DFT results

orthorhombic Hf1 N1 Sc2 (Immm, no. 71), under biaxial strain of +1.2% in the (001) plane; r2SCAN; average DOS within approximately ±0.2 eV of the Fermi level 0.728 states/eV per atom; avg. Fermi velocity v<sub>F</sub> 2.814 10⁵ m/s; total energy per atom referenced to zero strain 4.335 meV atom⁻¹; average in-plane normal stress (+ tensile, − compressive) 3.249 GPa
orthorhombic Al3 Ge1 Sr2 (Pmm2, no. 25); PBEsol; average DOS within approximately ±0.2 eV of the Fermi level 0.414 states/eV per atom; G<sub>VRH</sub> 35.98 GPa; polycrystalline Young's modulus (Hill) 85.83 GPa; orientationally averaged unscreened plasma frequency 3.172 eV; direction-averaged ρλ 25.02 10⁻¹⁶ Ω m²; Poisson's ratio (Voigt–Reuss–Hill average) 0.193
MoAu8 (I4/mmm); r2SCAN; average DOS within approximately ±0.2 eV of the Fermi level 0.442 states/eV per atom; spin polarisation in the vicinity of the Fermi level 2.67 %; maximum local spin moment 2.837 μB
tetragonal Ag1 Ga4 La1 Mg1 (P4/mmm, no. 123); r²SCAN+rVV10; average DOS within approximately ±0.2 eV of the Fermi level 0.420 states/eV per atom
hexagonal Al1 N1 Ti2 (P6<sub>3</sub>/mmc, no. 194), +1% uniaxial strain parallel to [1-100]; HISS; average DOS within approximately ±0.2 eV of the Fermi level 0.338 states/eV per atom; total energy per atom referenced to zero strain 1.407 meV atom⁻¹; uniaxial stress σ (positive in tension) 3.482 GPa
Sc2TiGeC (P4/mmm); rVV10; average DOS within approximately ±0.2 eV of the Fermi level 0.718 states/eV per atom
tetragonal Al3 N2 Sb1 (I-4m2, no. 119); PBEsol; average DOS within approximately ±0.2 eV of the Fermi level 0.336 states/eV per atom
Sc2CoIn (P4/mmm), -1.5% biaxial strain in the (100) plane; r²SCAN+SOC; average DOS within approximately ±0.2 eV of the Fermi level 0.421 states/eV per atom; maximum local spin moment 1.537 μB; largest magnitude of the atomic orbital moment μ<sub>L</sub> 0.046 μB
tetragonal Al1 Cr2 Mn3 (P4/mmm, no. 123), pressurized to 5 GPa; PBEsol; average DOS within approximately ±0.2 eV of the Fermi level 0.686 states/eV per atom
trigonal Ba1 Ca1 Cu2 Si2 (P-3m1, no. 164); r2SCAN; average DOS within approximately ±0.2 eV of the Fermi level 0.647 states/eV per atom; orientationally averaged unscreened plasma frequency 4.818 eV; in-plane Drude plasma frequency 5.657 eV; Drude plasma energy ħω_p along the c axis 2.373 eV; direction-averaged ρλ 13.19 10⁻¹⁶ Ω m²; bulk resistivity × MFP, basal plane 10.25 10⁻¹⁶ Ω m²
Sr2Ir3Au (R-3m); HISS; average DOS within approximately ±0.2 eV of the Fermi level 0.628 states/eV per atom
tetragonal Ag5 Al1 (P4/mmm, no. 123), -0.75% uniaxial strain parallel to [100]; PBEsol; average DOS within approximately ±0.2 eV of the Fermi level 0.286 states/eV per atom; total energy per atom referenced to zero strain 0.241 meV atom⁻¹; uniaxial stress σ (positive in tension) -0.857 GPa
orthorhombic Mo1 Rh2 Ru4 W1 (Amm2, no. 38); LAK; average DOS within approximately ±0.2 eV of the Fermi level 0.591 states/eV per atom
NiLi3 (P4/mmm); WC+SOC; average DOS within approximately ±0.2 eV of the Fermi level 0.620 states/eV per atom; avg. Fermi velocity v<sub>F</sub> 4.597 10⁵ m/s
CaAg2La (Fm-3m); LDA (VWN); average DOS within approximately ±0.2 eV of the Fermi level 0.813 states/eV per atom; avg. Fermi velocity v<sub>F</sub> 4.031 10⁵ m/s
tetragonal Au4 Pt1 (I4/m, no. 87), under biaxial strain of -0.75% in the (100) plane; r2SCAN; average DOS within approximately ±0.2 eV of the Fermi level 0.307 states/eV per atom; total energy per atom referenced to zero strain 0.623 meV atom⁻¹; average in-plane normal stress (+ tensile, − compressive) -0.811 GPa
cubic Ir1 Nb6 Ni1 (Pm-3, no. 200); SCAN; average DOS within approximately ±0.2 eV of the Fermi level 0.739 states/eV per atom
orthorhombic manganese diantimonide (Pnnm, no. 58); r2SCAN; average DOS within approximately ±0.2 eV of the Fermi level 0.547 states/eV per atom; spin polarisation in the vicinity of the Fermi level -64.08 %; maximum local spin moment 2.398 μB [lab value: ordered moment = 2.7 μB (for Mn, 4 K, powder neutron diffraction)]
tetragonal Hf4 In1 Rh1 (P4/mmm, no. 123), under biaxial strain of +2.4% in the (001) plane; r2SCAN; average DOS within approximately ±0.2 eV of the Fermi level 0.587 states/eV per atom; average in-plane normal stress (+ tensile, − compressive) 2.522 GPa
tetragonal Au2 In2 La1 (I4/mmm, no. 139); PBEsol; average DOS within approximately ±0.2 eV of the Fermi level 0.528 states/eV per atom; G<sub>VRH</sub> 23.05 GPa; polycrystalline Young's modulus (Hill) 63.78 GPa; elastic stiffness constant C<sub>11</sub> 107.7 GPa; elastic stiffness constant C<sub>12</sub> 76.86 GPa; elastic stiffness constant C<sub>13</sub> 81.78 GPa
monoclinic C1 O3 Zr4 (P2/m, no. 10); r²SCAN+SOC; average DOS within approximately ±0.2 eV of the Fermi level 0.325 states/eV per atom
orthorhombic Rh5 Ta1 (Cmmm, no. 65); r²SCAN+SOC; average DOS within approximately ±0.2 eV of the Fermi level 0.749 states/eV per atom
TaWTi2C4 (Pmm2); rev-vdW-DF2; average DOS within approximately ±0.2 eV of the Fermi level 0.832 states/eV per atom
orthorhombic Cd3 S2 Se1 (Immm, no. 71), pressurized to 0.5 GPa; WC; average DOS within approximately ±0.2 eV of the Fermi level 0.188 states/eV per atom
monoclinic Al4 As1 Bi2 Sb1 (P2/m, no. 10), pressurized to 2 GPa; HSEsol; average DOS within approximately ±0.2 eV of the Fermi level 0.358 states/eV per atom
tetragonal Al1 Ca1 Ga3 (I4mm, no. 107), pressurized to 8 GPa; r²SCAN+D4; average DOS within approximately ±0.2 eV of the Fermi level 0.167 states/eV per atom
cubic Ba2 Ir1 O6 Zn1 (Fm-3m, no. 225), under biaxial strain of +2% in the (001) plane; PBEsol (remark: not the ground state; doubtful: two programs disagree under PBEsol); average DOS within approximately ±0.2 eV of the Fermi level 0.358 states/eV per atom; spin polarisation in the vicinity of the Fermi level 30.78 %
cubic As1 Ta3 (Pm-3n, no. 223), with the lattice vectors of V<sub>3</sub>As; HSEsol (remark: doubtful); average DOS within approximately ±0.2 eV of the Fermi level 0.240 states/eV per atom
Sr2Cu2NiO2Se2 (I4/mmm); PBEsol+SOC; average DOS within approximately ±0.2 eV of the Fermi level 0.498 states/eV per atom; maximum local spin moment 0.492 μB; largest magnitude of the atomic orbital moment μ<sub>L</sub> 0.093 μB [lab value: ordered moment = 1.31 μB (for Ni, 5 K, powder neutron diffraction)]
rhombohedral I6 Pd1 Ra1 (R-3m, no. 166); optB86b-vdW; average DOS within approximately ±0.2 eV of the Fermi level 0.329 states/eV per atom
orthorhombic N1 Sn4 (Cmmm, no. 65); PBEsol; average DOS within approximately ±0.2 eV of the Fermi level 0.461 states/eV per atom
tetragonal Ga1 Mg2 Rh4 Si1 (P4/mmm, no. 123); r2SCAN; average DOS within approximately ±0.2 eV of the Fermi level 0.175 states/eV per atom